Formula, Symmetry, Theory, Volume [Å³ per atom], experiment
TlLuTe₂, No. 166, r2SCAN+rVV10, 33.0, -
CaCu₂Sn₂, No. 139, r2SCAN meta-GGA, 21.4, -
Mg2PN3, Cmc21, r2SCAN meta-GGA, 10.8, volume = 10.87 Å³/atom (diffraction)
ScInSe₂, No. 166, r2SCAN+rVV10, 25.0, -
vacancy-ordered double perovskite Rb₂ZrCl₆, -, r2SCAN+rVV10, 28.2, volume = 29.29 Å³/atom (diffraction)
Ti₂Rh₅Al, No. 55, r2SCAN meta-GGA, 13.9, -
chalcopyrite AgGaSe₂, No. 122, r2SCAN meta-GGA, 24.9, volume = 24.26 Å³/atom (diffraction)
Ba₂SbI, No. 166, r2SCAN+rVV10, 45.2, -